Calculated properties

Experimentally, LiCl (Fm-3m) has a density of 2.068 g/cm³ (single crystal, 295 K) and a = 5.143 Å (X-ray diffraction). r2SCAN meta-GGA predicts that B1 LiCl has a ρ_calc of 2.134 g/cm3, an average nearest-neighbour interatomic distance of 2.546 Å, a lattice parameter along the a axis of 5.091 Å and a mean distance d_avg of the 6 nearest atoms from the Li site of 2.546 Å.
In the lab, unstrained Li2SiO3 (Cmc21) shows a refractive index of 1.611 (at 589 nm, greatest principal value, quoted from Merwin in Kracek). DFT (PBE) gives Li₂SiO₃ (space group Cmc2₁) (biaxial ε∥ = -1.6%, (100) plane) an average ε∞ of 2.725 and a n_avg (long-wavelength limit, mean over directions) of 1.651.
DFT-LDA predicts that AlBN₂ (space group C2/m) has a volume of 10.4 Å^3/atom.
SevenNet-0+D3(BJ) (machine-learned potential) gives ScCu₂GaO₄ (space group C2/m) (remark: without LO-TO splitting) a top zone-centre optical mode of 696 cm-1.
DFT (PBEsol) predicts that RbKMg₂F₆ (space group P4/mmm) (biaxial ε∥ = -1.6%, (001) plane) has a relative change in the (001) interplanar spacing of 1.082 %.
DFT (PBE) gives PrOCl (space group P4/nmm) (+1.5% biaxial strain in the (001) plane) a near-Fermi-level density of states (DOS, window half-width ≈ 0.2 eV) of 3.934 states/eV per atom, a spin polarization near the Fermi level of 100 % and a maximum local spin moment of 1.955 μB.
MACE-MPA-0 (machine-learned potential) gives La₂PtO₄ (space group I4/mmm) an E_f of -2.69 eV atom⁻¹.
PET-OMat-S (machine-learned potential) gives LiCoPO₄ (space group I4̄) (remark: doubtful: it includes the strain energy of another functional's geometry) an energy relative to the Pnma phase of -35.58 meV/atom.
DFT (PBE) gives Al₂SeS (space group P6̄m2) (biaxial ε∥ = -2.25%, (0001) plane) a theoretical band gap of 1.34 eV.
r2SCAN meta-GGA predicts that Ga₂AlSbAs₂ (space group P3m1) (remark: without LO-TO splitting) has a top zone-centre optical mode of 368 cm-1.
DFT-LDA predicts that Ti2Fe4SnC (space group P4/mmm) (-3.6% biaxial strain in the (100) plane, other dimensions held) has an average nearest-neighbour interatomic distance of 2.309 Å, a shortest center-to-vertex distance in the Fe coordination polyhedron of 2.265 Å and a maximum first-shell bond length around iron of 2.734 Å.
DFT (PBEsol) predicts that RhCo (space group P4/mmm) has a near-Fermi-level density of states (DOS, window half-width ≈ 0.4 eV) of 1.567 states/eV per atom, a spin polarization near the Fermi level of -6.85 %, a maximum local spin moment of 1.281 μB and a relative energy vs. R3̄m ordering of -12.23 meV/atom.
DFT (PBEsol) predicts that Co₂Pd (space group I4/mcm) (at the lattice parameters of Co₂Cu) has a near-Fermi-level density of states (DOS, window half-width ≈ 0.2 eV) of 1.127 states/eV per atom, a spin polarization near the Fermi level of -67.35 % and a maximum local spin moment of 1.753 μB.
GFN1-xTB (tight binding) predicts that GeSi₇ (space group P4̄m2) (biaxial ε∥ = -3%, (001) plane) has a strain energy Es of 17.17 meV/atom and an average in-plane normal stress (+ tensile, − compressive) of -4.269 GPa.
DFT (PBE) gives Ba₂AlNbO₆ (space group P4/mmm) an E_f of -2.87 eV atom⁻¹.
When Cd0.5Zn0.5S0.5Se0.5 (wurtzite, P63mc) is measured, the band gap is 2.43 eV (film, 300 K, optical transmission). DFT (PBEsol) gives ZnCdSSe (space group R3m) a theoretical Eg^dir of 1.064 eV.
r2SCAN meta-GGA predicts that Pd₈Ge₃Si (space group Pmm2) (at 16 gigapascals) has a lattice parameter along the a axis of 4.220 Å, a b-axis length of 5.421 Å, a unit cell dimension c of 7.170 Å, a ρ_calc of 11.11 g/cm3, an average nearest-neighbour interatomic distance of 2.495 Å and a shortest center-to-vertex distance in the Pd coordination polyhedron of 2.372 Å.
SevenNet-0 (machine-learned potential) gives Ba3Ti2SnO9 (space group Pmm2) (+1.6% uniaxial strain along [100], other dimensions held) a strain energy Es of 2.661 meV/atom and a uniaxial stress (tension positive) of 3.740 GPa.
r2SCAN meta-GGA gives InBNSb (space group P3m1) (+1.2% biaxial strain in the (0001) plane) (remark: without LO-TO splitting) a top zone-centre optical mode of 838 cm-1.
DFT (PBE) gives CrFeAs2 (space group P-3m1) an E_f of -0.15 eV atom⁻¹.
DFT (PBE) predicts that Li₂Ag₃In₃ (space group Cm) (biaxial ε∥ = +1.5%, (001) plane) (remark: doubtful: the k-mesh, or the interpolation on it, may be too coarse) has a near-Fermi-level density of states (DOS, window half-width ≈ 0.2 eV) of 0.309 states/eV per atom.
DFT (PBE) gives GaB₂P₃ (space group Cmc2₁) (biaxial ε∥ = -1.2%, (100) plane) (remark: doubtful: the gap is so narrow that the bands may be inverted) an electron effective mass m* of 0.40 m_0.
As measured, Pb2SnSe3 (alloy, Fm-3m) has a band gap of 0.1 eV (film, doped, 2 K, infrared Landau-level magneto-spectroscopy). r2SCAN meta-GGA predicts that Pb₂SnSe₃ (space group P3̄m1) has a theoretical Eg^dir of 0.281 eV.
DFT (PBEsol) predicts that NaTaS₃ (space group R3m) (at 2 gigapascals) has a volume of 21.6 Å^3/atom.